DFT results

When SbGaO2Se (space group No. 99) ((001) plane strained biaxially by +0.75%) is calculated with MACE-MPA-0 (machine-learned potential), the volume is 17 Å³/atom. We ran DFT-r2SCAN on Sr3Ca5Ni2S12 (space group No. 155) and found that its volume is 22 Å³/atom. When aluminum(III) oxide (space group No. 12) is calculated with rigid-ion Morse (force field), the volume is 9 Å³/atom. Measurements on Al2O3 (R-3c) find a volume of 8.47 Å³/atom (diffraction). We ran DFT-PBEsol on In4BP4Sb (space group Imm2) and found that its volume is 24 Å³/atom.